DFT results

Crystal; Space group; Case; Theory; Remark; Result; lab value
trigonal CuScS₂ (copper scandium sulfide); P3m1, #156; temperature: 300; r²SCAN; -; "lattice thermal conductivity along the most conductive direction at 300 K (BTE, r2SCAN) 4.85 W/(m K); smallest principal value of the lattice thermal conductivity tensor at 300 K calculated with the r²SCAN functional 3.57 W/(m K); ratio of the largest to the smallest principal lattice thermal conductivity at 300 K calculated with r2SCAN 1.4; isotope-pure κph at T = 300 K, averaged over directions (BTE, r2SCAN) 4.44 W/(m K); mode-averaged phonon linewidth normalized by frequency at 300 K with the r2SCAN meta-GGA 3.2 %; 4ph scattering rate Γ_4ph normalised by the total rate for heat-carrying modes at 300 K (BTE with r2SCAN force constants) 12 %"; -
BaAgTeF; P4/nmm; -; HSE06; -; theoretical Eg (direct) 2.52 eV; -
tetragonal lanthanum sulfide chloride; P4/nmm, #129; -; r²SCAN; -; optical dielectric constant 4.74; -
hexagonal intermetallic LaAg₃Al₂; P6/mmm, #191; -; linear response in PBEsol; -; electron-phonon coupling constant 0.63; -
rhombohedral LaAgO₂ (lanthanum silver oxide); R3̄m, #166; temperature: 300; Boltzmann equation in r2SCAN; -; average κL (r2SCAN, 300 K) 8.4 W/(m K); -
orthorhombic Be1 F6 Si1; Imm2, #44; -; r²SCAN; without LO-TO splitting; highest Γ-point phonon frequency 874 cm^-1; -
trigonal rubidium hexafluoroplumbate; P3̄m1, #164; -; r²SCAN; -; optical dielectric constant 2.29; -
ZnGaAl; Cmcm; -; r²SCAN; -; magnetic moment per atom 0.00 μ_B/atom; -
tetragonal CaRhSi₃ (calcium rhodium silicide); I4mm, #107; -; r²SCAN; -; magnetic moment per atom 0.00 μ_B/atom; -
NbSbO4; Pnna; -; r²SCAN; -; average volume per atom 13.8 Å3/atom; NbSbO4 (Pna21): volume = 13.47 Å³/atom (diffraction)
orthorhombic aluminum vanadate; Imma, #74; -; r²SCAN; -; average volume per atom 9.5 Å3/atom; -
ScRe4Si2; Cmmm; -; r²SCAN; -; magnetic moment per atom 0.00 μ_B/atom; -
MgPdAg2; P4/mmm; -; r²SCAN; -; average volume per atom 16.4 Å3/atom; -
tetragonal intermetallic LiMg₂Zr; P4/mmm, #123; -; r²SCAN; the magnetic order is undecided; magnetic moment per atom 0.00 μ_B/atom; -
trigonal Cs₂Tl₂V₂O₇ (cesium thallium vanadium oxide); P3̄m1, #164; -; r²SCAN; -; "maximum directional electron effective mass 42.05 m_0; lowest hole effective mass in any crystal direction 0.58 m_0; separation ΔE between the top valence band and the next lower band at the hole band edge 0.77 eV; minimum energy spacing between the highest and second-highest valence bands near the band edge 0.68 eV"; -
hexagonal Ca1 H1 O13 P3 Pb4; P6₃, #173; -; r²SCAN; -; "crystal density 6.38 g/cm³; decomposition energy (negative if stable) -4 meV atom⁻¹; crystal binding energy relative to isolated atoms 5.04 eV per atom"; -
orthorhombic ordered Ga₀.₅Al₀.₅; Cmc2₁, #36; -; r²SCAN; -; formation enthalpy 0.05 eV per atom; -
Mo2In9S4; P-3m1; -; r2SCAN+rVV10; -; magnetic moment per atom 0.00 μ_B/atom; -
MgTa2O6; P-31m; -; PBE0; -; magnetic moment per atom 0.00 μ_B/atom; -
ZrPI; R-3m; -; rev-vdW-DF2; -; average volume per atom 27.6 Å3/atom; -
monoclinic intermetallic Pt₂Cu₇Al₇; C2/m, #12; -; r²SCAN; -; "net transport spin polarization along the majority-spin direction 0.0 %; minimum plasma energy ħω_p over all directions 4.36 eV; ωp (maximum over directions) 5.02 eV; ρ0λ 16.9 10⁻¹⁶ Ω m²; minimum ρλ over the transport axes 15.3 10⁻¹⁶ Ω m²; resistivity scaling figure of merit ρ0 × λ (worst axis) 18.0 10⁻¹⁶ Ω m²"; -
tetragonal LiSr₂PdH₆ (lithium strontium palladium hydride); P4/mmm, #123; -; r²SCAN; -; average volume per atom 11.3 Å3/atom; -
layered lithium cobalt oxide; -; -; r2SCAN+U, of the electrons alone, at long wavelengths; -; "birefringence magnitude 0.553; index of refraction 2.300"; -
orthorhombic BaAuGe (barium gold germanide); Imm2, #44; -; r²SCAN; -; "crystal density 8.20 g/cm³; decomposition energy (negative if stable) 39 meV atom⁻¹; crystal binding energy relative to isolated atoms 3.83 eV per atom; density of states at the Fermi energy 0.16 per eV per atom"; -
InZrCl4F; C2/m; -; r2SCAN+rVV10 with independent particles and G0W0's gap; -; independent-particle electronic dielectric constant 3.57; -
tetragonal magnesium indium telluride; I4̄2m, #121; -; r2SCAN with spin-orbit coupling; -; E_inv (r2SCAN, negative for inverted bands) 1.04 eV; -
tetragonal Hf1 N2 Te1 Th1; I4mm, #107; -; HSE06; -; average volume per atom 19.5 Å3/atom; -
trigonal RbLiCrO₄ (rubidium lithium chromium oxide); P31c, #159; -; r²SCAN; -; average volume per atom 16.4 Å3/atom; RbLiCrO4 (P63): volume = 16.92 Å³/atom (diffraction)
cubic perovskite silver niobate; -; -; r²SCAN; -; max(⟨me*⟩, ⟨mh*⟩) 1.85 m_0; -
tetragonal K₂Nb₂O₅ (potassium niobium oxide); P4/mmm, #123; -; r²SCAN; -; "crystal density 4.49 g/cm³; decomposition energy (negative if stable) 109 meV atom⁻¹; crystal binding energy relative to isolated atoms 5.67 eV per atom; density of states at the Fermi energy 0.28 per eV per atom"; -
orthorhombic Ba₂PtP₂ (barium platinum phosphide); Cmc2₁, #36; -; PBE; -; "crystal density 6.58 g/cm³; decomposition energy (negative if stable) 58 meV atom⁻¹; crystal binding energy relative to isolated atoms 4.29 eV per atom"; -
LaGa4; I4/mmm; -; PBEsol; -; ρ(300 K) 23.5 μΩ·cm; -